Q: What does HSE06 give for 27R-silicon carbide (+3% uniaxial strain along [1-100]) (remark: without LO-TO splitting)?
A: The highest zone-center phonon is 968 cm⁻¹.
In experiments on unstrained SiC (3-layer polytype, F-43m), the highest zone-centre phonon is 795 cm⁻¹ (Raman).

Task: estimate the HSE06 result for rhombohedral CdZn4Se5 (No. 160) (remark: without LO-TO splitting).
Answer: highest zone-center phonon 240 cm⁻¹

Q: What does r2SCAN+D3(BJ) give for BN (F-43m) (remark: without LO-TO splitting)?
A: The highest zone-center phonon is 1052 cm⁻¹.
Measurements on it find a highest zone-centre phonon of 1055 cm⁻¹ (zinc blende, UV Raman).

Task: estimate the MACE-MPA-0 (machine-learned potential) result for triclinic InPOS3 (No. 1) (remark: without LO-TO splitting).
Answer: highest zone-center phonon 958 cm⁻¹

Task: estimate the PBEsol result for monoclinic LiO (lithium peroxide) (No. 12) (at 6 GPa) (remark: without LO-TO splitting).
Answer: highest zone-center phonon 910 cm⁻¹
Measurements on LiO (P63/mmc) at ambient pressure find a highest zone-centre phonon of 790 cm⁻¹ (powder, Raman).

Task: estimate the PBEsol result for rhombohedral Cd4PbS4Se (No. 160) (remark: without LO-TO splitting).
Answer: highest zone-center phonon 278 cm⁻¹

Q: What does PBEsol give for hexagonal FeNi5 (No. 189) (remark: without LO-TO splitting)?
A: The highest zone-center phonon is 309 cm⁻¹.

Q: What does HSE03 give for orthorhombic CaAuCu (No. 44) (remark: without LO-TO splitting)?
A: The highest zone-center phonon is 200 cm⁻¹.

Task: estimate the rVV10 result for rhombohedral CaMgSbCl (No. 166) (on the lattice of CaMgAsCl) (remark: without LO-TO splitting).
Answer: highest zone-center phonon 287 cm⁻¹

Task: estimate the PBEsol result for tetragonal TiMoZn4 (No. 123) (remark: without LO-TO splitting).
Answer: highest zone-center phonon 242 cm⁻¹

Task: estimate the PBEsol result for CdHg4Se4Te (I-4m2) (remark: without LO-TO splitting).
Answer: highest zone-center phonon 177 cm⁻¹

Q: What does HSE06 give for hexagonal SrZn5 (No. 191) (remark: without LO-TO splitting)?
A: The highest zone-center phonon is 201 cm⁻¹.

Task: estimate the WC result for MgO2 (Pa-3) (-1.5% uniaxial strain along [001]) (remark: without LO-TO splitting).
Answer: highest zone-center phonon 894 cm⁻¹

Task: estimate the PET-OMAD-S (machine-learned potential) result for AgGeSiP3 (Cm) (remark: without LO-TO splitting).
Answer: highest zone-center phonon 488 cm⁻¹

Task: estimate the PBEsol result for rhombohedral GaAl2B2N5 (No. 160) (-2.25% biaxial strain in the (0001) plane) (remark: without LO-TO splitting).
Answer: highest zone-center phonon 1196 cm⁻¹

Q: What does PBEsol give for orthorhombic TaMoCuPt (No. 47) (remark: without LO-TO splitting)?
A: The highest zone-center phonon is 222 cm⁻¹.

Q: What does r2SCAN+D3(BJ)-ATM give for tetragonal Al5N2As3 (No. 119) (remark: without LO-TO splitting)?
A: The highest zone-center phonon is 592 cm⁻¹.

Task: estimate the PET-MAD-S 1.6 (machine-learned potential) result for orthorhombic ZrSc2Pt3Pd3In3 (No. 44) (+2% biaxial strain in the (100) plane) (remark: without LO-TO splitting).
Answer: highest zone-center phonon 206 cm⁻¹

Q: What does HSE06 give for rhombohedral Ti2V3Fe (No. 166) (remark: without LO-TO splitting)?
A: The highest zone-center phonon is 410 cm⁻¹.

Task: estimate the HISS result for trigonal BaInAlGe2 (No. 156) (remark: without LO-TO splitting).
Answer: highest zone-center phonon 268 cm⁻¹

Task: estimate the PBEsol result for rhombohedral Sr2CuZn (No. 160) (remark: without LO-TO splitting).
Answer: highest zone-center phonon 176 cm⁻¹

Task: estimate the HSE06+D3(BJ) result for monoclinic Hg2Te2Se3S (No. 8) (+0.75% biaxial strain in the (001) plane) (remark: without LO-TO splitting).
Answer: highest zone-center phonon 317 cm⁻¹

Q: What does r2SCAN+D3(BJ)-ATM give for monoclinic BaHfAs2O8 (No. 12) (at 16 GPa) (remark: without LO-TO splitting)?
A: The highest zone-center phonon is 971 cm⁻¹.

Q: What does r²SCAN give for cubic BaOsO3 (No. 221) (at 8 GPa) (remark: without LO-TO splitting)?
A: The highest zone-center phonon is 619 cm⁻¹.